HSE06 run on Ba3NiO4 (space group R-3c) finished: calculated smallest direct gap = 3.59 eV
HSE06 run on SnGe3O8 (space group P3_221) finished: calculated smallest direct gap = 4.68 eV
HSE06 run on Li2ZnSiS4 (space group Pmn2_1) finished: calculated smallest direct gap = 4.09 eV
HSE06 run on CuMg2InSe4 (space group I-42m) finished: calculated smallest direct gap = 1.90 eV, calculated SOC-corrected band gap = 1.82 eV
HSE06 run on Mg2PN3 (space group Cc) finished: calculated smallest direct gap = 4.81 eV
HSE06 run on NaZr2N3O12 (space group R-3c), non-spin-polarized finished: calculated smallest direct gap = 4.92 eV, calculated density = 3.35 g/cc
HSE06 run on Ra2Sb2O7 (space group P-1) finished: calculated smallest direct gap = 3.95 eV
HSE06 run on In3AlO6 (space group R-3) finished: calculated smallest direct gap = 3.53 eV
HSE06 run on Li7NbO6 (space group R3) finished: calculated smallest direct gap = 5.62 eV
HSE06 run on CuInGeSe4 (space group I-4) finished: calculated smallest direct gap = 1.74 eV, calculated SOC-corrected band gap = 1.63 eV; vs observed: CuInGeSe4 (tetragonal): band gap = 1.26 eV
HSE06 run on Gd3Y5O12 (space group P1) finished: calculated smallest direct gap = 5.44 eV
HSE06 run on ZrO2 (space group Pca21) finished: calculated smallest direct gap = 5.63 eV; vs observed: ZrO2 (monoclinic, P21/c): smallest direct gap = 5.3 eV (electron energy loss spectroscopy)
HSE06 run on Sr5Ag2O8 (space group I4/mmm) finished: calculated smallest direct gap = 2.33 eV, calculated SOC-corrected band gap = 2.31 eV
HSE06 run on Ca3GaN3 (space group P6_3/m) finished: calculated smallest direct gap = 2.17 eV
r²SCAN+U+rVV10 run on monoclinic ZnWO4 finished: calculated smallest direct gap = 3.46 eV
HSE06 run on K3Cu3As2 (space group R-3m) finished: calculated smallest direct gap = 2.03 eV, calculated SOC-corrected band gap = 2.02 eV, calculated density = 3.75 g/cc, formation energy ΔE_cp relative to the most competing phases = -45 meV/atom